Relaxed structures from a DFT study of Zn on In's site in In2O3 (Ia-3); C2-symmetric In site, neutral

They can include metastable forms, forms that only their symmetry keeps from distorting, and reference structures, such as a clean host or a free molecule. Many lattices were held, and may come from another functional.

A supercell with the defect (31 In, 48 O and 1 Zn atoms, net moment 1 μB), relaxed in r2SCAN:
80
Lattice="0 0 -10.1756 0 10.1756 0 10.1756 0 0" pbc="T T T"
In 0.023 0.027 -10.167
In 5.064 0.031 -10.153
In 5.083 5.098 -10.172
In 7.632 7.302 -10.165
In 2.559 8.004 -10.146
O 3.652 1.357 -9.211
O 6.505 3.752 -9.205
O 1.419 6.461 -9.196
O 8.792 8.839 -9.204
O 6.449 0.977 -8.751
O 9.21 1.435 -8.837
O 0.969 3.677 -8.838
O 3.739 4.134 -8.754
O 6.038 6.545 -8.826
O 4.071 8.815 -8.778
O 8.822 6.069 -8.744
O 1.392 9.261 -8.7
In 5.057 2.522 -7.99
In 0.017 7.638 -7.962
In 7.985 0 -7.632
In 2.199 5.088 -7.632
In 7.273 5.088 -7.631
Zn 2.855 10.171 -7.631
In 0.018 2.536 -7.303
In 5.059 7.652 -7.27
O 1.397 0.909 -6.565
O 4.076 1.366 -6.48
O 8.823 4.107 -6.52
O 3.74 6.042 -6.508
O 6.449 9.199 -6.511
O 6.041 3.632 -6.437
O 0.97 6.497 -6.426
O 9.209 8.74 -6.427
O 8.794 1.336 -6.061
O 1.42 3.712 -6.068
O 6.507 6.424 -6.058
O 3.651 8.82 -6.056
In 2.564 2.172 -5.12
In 7.633 2.873 -5.099
In 5.085 5.077 -5.09
In 10.174 5.077 -5.088
In 2.553 7.29 -5.087
In 7.628 7.967 -5.082
In 0.023 10.148 -5.098
In 5.065 10.15 -5.112
O 6.509 1.331 -4.139
O 3.657 3.728 -4.132
O 8.751 6.427 -4.112
O 1.427 8.821 -4.089
O 0.981 1.42 -3.777
O 3.75 0.963 -3.67
O 9.202 3.655 -3.749
O 6.436 4.11 -3.668
O 1.345 6.054 -3.664
O 4.122 6.502 -3.731
O 6.061 8.745 -3.735
O 8.837 9.202 -3.66
In 5.089 2.541 -2.897
In 0.003 7.628 -2.874
In 2.211 0 -2.544
In 7.285 0 -2.544
In 2.89 5.088 -2.544
In 7.969 5.088 -2.544
In 0.003 2.546 -2.215
In 5.088 7.636 -2.19
O 8.837 0.975 -1.429
O 6.062 1.431 -1.352
O 4.122 3.675 -1.357
O 1.344 4.12 -1.424
O 6.436 6.067 -1.419
O 3.749 9.213 -1.415
O 9.202 6.521 -1.339
O 0.979 8.755 -1.314
O 1.428 1.354 -1
O 8.75 3.749 -0.976
O 3.657 6.449 -0.956
O 6.506 8.846 -0.945
In 7.629 2.209 -0.005
In 2.553 2.885 -0.001
In 10.173 5.097 0

A supercell with the defect (63 In, 96 O and 1 Zn atoms, net moment 1 μB), relaxed in r2SCAN:
160
Lattice="-10.1756 -10.1756 0 -10.1756 0 -10.1756 0 -10.1756 -10.1756" pbc="T T T"
In -20.331 -20.326 -20.338
O -11.561 -11.516 -19.378
O -14.287 -13.833 -19.006
O -16.607 -16.217 -18.927
In -13.07 -15.274 -17.812
In -12.369 -10.176 -17.808
In -15.263 -12.723 -17.463
In -10.157 -7.638 -17.479
O -16.281 -18.986 -16.655
O -16.611 -14.292 -16.686
O -13.913 -11.149 -16.691
O -8.785 -9.258 -16.743
O -14.318 -16.716 -16.612
O -11.15 -11.609 -16.606
O -18.925 -16.631 -16.244
O -13.84 -13.93 -16.234
O -11.562 -8.836 -16.237
In -12.729 -17.475 -15.268
In -15.27 -15.273 -15.267
In -10.179 -15.268 -15.26
In -17.806 -13.066 -15.259
In -12.723 -12.382 -15.259
In -15.26 -10.176 -15.264
In -10.155 -10.201 -15.276
In -7.618 -8.002 -15.293
In -10.174 -5.093 -15.267
O -13.855 -19.018 -14.308
O -16.697 -16.619 -14.304
O -11.605 -13.924 -14.29
O -8.752 -11.526 -14.283
O -13.826 -8.835 -14.302
O -11.154 -16.694 -13.921
O -16.233 -13.843 -13.913
O -14.294 -11.603 -13.916
O -9.199 -8.754 -13.95
O -11.14 -6.516 -13.923
O -13.923 -16.239 -13.841
O -19.007 -14.296 -13.838
O -8.831 -14.293 -13.838
O -11.52 -11.149 -13.84
O -6.432 -9.211 -13.848
In -15.269 -17.814 -13.072
In -10.176 -12.724 -13.06
In -17.462 -15.263 -12.719
In -12.384 -15.264 -12.72
In -13.064 -10.178 -12.713
In -7.97 -10.181 -12.726
In -2.888 -10.173 -12.726
In -12.373 -5.088 -12.72
In -10.176 -17.803 -12.379
In -15.268 -12.714 -12.368
In -5.081 -12.722 -12.375
In -10.171 -7.633 -12.386
O -11.52 -19.378 -11.599
O -8.83 -16.234 -11.601
O -13.923 -14.288 -11.599
O -16.607 -11.141 -11.592
O -6.425 -11.144 -11.603
O -11.513 -9.203 -11.607
O -8.831 -6.055 -11.6
O -11.154 -13.833 -11.518
O -19.374 -11.598 -11.488
O -9.2 -11.6 -11.519
O -14.288 -8.746 -11.524
O -4.118 -8.748 -11.524
O -6.057 -6.509 -11.526
O -11.141 -3.66 -11.516
O -8.744 -8.828 -11.165
O -11.605 -16.604 -11.149
O -16.697 -13.908 -11.134
O -6.51 -13.915 -11.144
O -13.854 -11.509 -11.132
O -3.65 -11.517 -11.137
O -11.596 -6.431 -11.149
In -7.623 -17.469 -10.171
In -10.179 -15.259 -10.179
In -12.729 -13.053 -10.172
In -7.629 -12.375 -10.176
In -10.171 -10.174 -10.179
In -5.084 -10.175 -10.175
In -15.29 -10.148 -10.153
In -12.717 -7.973 -10.177
In -2.548 -7.969 -10.18
In -7.63 -7.286 -10.18
In -10.174 -5.082 -10.172
In -5.093 -5.079 -10.172
In -12.708 -2.884 -10.169
In -17.791 -12.35 -10.145
O -8.756 -13.913 -9.206
O -11.597 -11.517 -9.205
O -16.701 -8.823 -9.204
O -6.513 -8.83 -9.208
O -13.841 -6.434 -9.205
O -3.665 -6.422 -9.205
O -8.75 -3.719 -9.195
O -9.206 -16.682 -8.839
O -11.531 -14.288 -8.75
O -14.316 -13.811 -8.828
O -6.055 -11.6 -8.829
O -16.278 -11.542 -8.786
O -8.828 -11.143 -8.751
O -13.907 -9.202 -8.752
O -11.137 -8.747 -8.834
O -0.975 -8.743 -8.833
O -9.203 -6.506 -8.831
O -6.435 -6.06 -8.753
O -3.738 -9.203 -8.749
O -11.517 -4.112 -8.743
O -8.782 -0.916 -8.697
In -10.176 -12.719 -7.977
In -15.293 -7.657 -7.991
In -5.087 -7.629 -7.976
In -10.157 -2.538 -7.96
In -7.975 -15.262 -7.638
Zn -17.499 -10.174 -7.632
In -12.373 -10.176 -7.632
In -7.285 -10.176 -7.632
In -7.975 -5.089 -7.626
In -2.895 -5.077 -7.628
In -10.176 -7.633 -7.287
In -5.117 -2.519 -7.274
O -13.907 -11.15 -6.512
O -8.828 -9.208 -6.512
O -11.531 -6.064 -6.513
O -1.34 -6.064 -6.522
O -6.432 -4.134 -6.513
O -9.203 -13.845 -6.433
O -11.137 -11.604 -6.429
O -6.055 -8.752 -6.434
O -4.11 -6.518 -6.433
O -9.207 -3.669 -6.424
O -6.512 -11.522 -6.055
O -11.597 -8.835 -6.058
O -8.756 -6.438 -6.058
O -3.665 -3.741 -6.059
O -6.525 -1.353 -6.06
In -12.717 -12.378 -5.087
In -10.171 -10.178 -5.084
In -7.629 -7.977 -5.088
In -2.533 -7.292 -5.094
In -5.085 -5.089 -5.088
In -7.623 -2.882 -5.092
In -5.114 -0.03 -5.11
O -8.744 -11.523 -4.098
O -6.51 -6.437 -4.12
O -1.42 -3.745 -4.114
O -11.513 -11.148 -3.657
O -6.425 -9.207 -3.661
O -9.201 -8.751 -3.744
O -3.735 -6.062 -3.666
O -6.054 -3.669 -3.738
O -4.111 -1.43 -3.739
In -10.17 -12.718 -2.877
In -5.081 -7.629 -2.889
In -7.97 -10.17 -2.537
In -7.286 -5.088 -2.544
O -3.735 -4.114 -1.422
O -6.054 -6.507 -1.35
O -8.752 -8.825 -0.981
In -5.085 -5.086 -0.001

A supercell with the defect (31 In, 48 O and 1 Zn atoms, net moment 1 μB), relaxed in HSE06:
80
Lattice="0 0 -10.1514 0 10.1514 0 10.1514 0 0" pbc="T T T"
In 5.06 0.016 -10.131
In 10.15 0.034 -10.146
In 5.077 5.082 -10.148
In 7.611 7.281 -10.139
In 2.585 7.979 -10.123
O 3.665 1.36 -9.201
O 6.488 3.739 -9.181
O 1.414 6.488 -9.162
O 8.756 8.816 -9.174
O 9.168 1.442 -8.829
O 0.968 3.686 -8.82
O 6.038 6.514 -8.803
O 4.071 8.76 -8.793
O 6.429 0.975 -8.729
O 3.726 4.124 -8.735
O 8.806 6.049 -8.726
O 1.323 9.298 -8.595
In 5.047 2.518 -7.962
In 10.139 7.611 -7.925
In 7.955 0 -7.614
In 2.195 5.076 -7.614
In 7.255 5.076 -7.614
Zn 2.961 10.15 -7.614
In 10.139 2.54 -7.303
In 5.047 7.633 -7.265
O 1.322 0.853 -6.632
O 8.806 4.102 -6.502
O 3.727 6.028 -6.492
O 6.429 9.176 -6.498
O 4.072 1.393 -6.434
O 6.038 3.638 -6.424
O 0.969 6.465 -6.407
O 9.168 8.71 -6.399
O 8.757 1.335 -6.055
O 1.414 3.662 -6.065
O 6.489 6.412 -6.045
O 3.665 8.792 -6.027
In 2.585 2.172 -5.104
In 7.611 2.87 -5.088
In 0.003 5.058 -5.071
In 5.077 5.07 -5.079
In 2.552 7.275 -5.074
In 7.601 7.943 -5.063
In 5.06 10.136 -5.097
In 10.15 10.116 -5.081
O 6.497 1.332 -4.122
O 3.656 3.728 -4.116
O 8.735 6.408 -4.096
O 1.418 8.799 -4.067
O 0.991 1.416 -3.806
O 9.184 3.642 -3.742
O 6.425 4.1 -3.66
O 1.346 6.04 -3.656
O 4.114 6.487 -3.724
O 6.052 8.728 -3.727
O 3.744 0.968 -3.649
O 8.817 9.17 -3.638
In 5.084 2.536 -2.886
In 0.009 7.61 -2.86
In 2.21 0 -2.538
In 7.266 0 -2.538
In 2.892 5.076 -2.538
In 7.955 5.075 -2.538
In 0.009 2.541 -2.217
In 5.083 7.615 -2.189
O 8.818 0.98 -1.438
O 4.114 3.664 -1.353
O 1.346 4.11 -1.42
O 6.426 6.052 -1.416
O 3.744 9.184 -1.426
O 6.053 1.423 -1.348
O 9.185 6.509 -1.334
O 0.991 8.735 -1.271
O 1.419 1.351 -1.009
O 8.735 3.743 -0.98
O 3.656 6.424 -0.96
O 6.497 8.819 -0.954
In 7.602 2.209 -0.013
In 2.552 2.876 -0.002
In 0.003 5.093 -0.005

A supercell with the defect (31 In, 48 O and 1 Zn atoms, net moment 1 μB), relaxed in PBEsol:
80
Lattice="0 0 -10.1698 0 10.1698 0 10.1698 0 0" pbc="T T T"
In 0.026 0.025 -10.159
In 5.081 5.095 -10.167
In 7.629 7.296 -10.16
In 5.061 0.031 -10.146
In 2.556 8.001 -10.14
O 3.645 1.35 -9.196
O 6.501 3.748 -9.197
O 1.42 6.451 -9.192
O 8.784 8.833 -9.198
O 9.204 1.432 -8.83
O 0.972 3.673 -8.832
O 6.039 6.538 -8.821
O 4.07 8.81 -8.774
O 6.445 0.978 -8.747
O 3.739 4.129 -8.749
O 8.82 6.067 -8.741
O 1.39 9.25 -8.702
In 5.055 2.521 -7.984
In 0.021 7.637 -7.963
In 7.982 0 -7.628
In 2.197 5.084 -7.627
In 7.271 5.084 -7.627
Zn 2.853 10.164 -7.628
In 0.022 2.531 -7.293
In 5.058 7.647 -7.266
O 1.397 0.913 -6.555
O 4.076 1.367 -6.474
O 8.821 4.102 -6.515
O 3.74 6.04 -6.504
O 6.445 9.193 -6.506
O 6.043 3.634 -6.433
O 0.973 6.494 -6.424
O 9.203 8.737 -6.425
O 8.788 1.335 -6.058
O 1.421 3.714 -6.063
O 6.503 6.421 -6.057
O 3.645 8.82 -6.063
In 2.564 2.169 -5.118
In 7.63 2.873 -5.095
In 0 5.076 -5.086
In 5.083 5.075 -5.088
In 2.554 7.286 -5.087
In 7.625 7.966 -5.08
In 0.027 10.144 -5.098
In 5.062 10.145 -5.11
O 6.504 1.331 -4.133
O 3.658 3.726 -4.127
O 8.748 6.424 -4.11
O 1.427 8.816 -4.087
O 0.983 1.418 -3.771
O 3.748 0.963 -3.669
O 9.198 3.656 -3.746
O 6.434 4.107 -3.667
O 1.346 6.053 -3.665
O 4.12 6.498 -3.731
O 6.058 8.742 -3.734
O 8.833 9.197 -3.661
In 5.087 2.54 -2.897
In 0.004 7.624 -2.877
In 2.208 0 -2.543
In 7.28 0 -2.542
In 2.891 5.085 -2.542
In 7.969 5.085 -2.543
In 0.004 2.544 -2.211
In 5.086 7.632 -2.187
O 8.833 0.974 -1.425
O 6.06 1.428 -1.351
O 4.12 3.673 -1.354
O 1.345 4.115 -1.421
O 6.434 6.064 -1.417
O 3.748 9.207 -1.413
O 9.197 6.515 -1.339
O 0.981 8.751 -1.319
O 1.427 1.352 -1
O 8.748 3.745 -0.977
O 3.657 6.445 -0.958
O 6.5 8.841 -0.947
In 7.626 2.205 -0.004
In 2.553 2.883 0.001
In 10.169 5.092 0
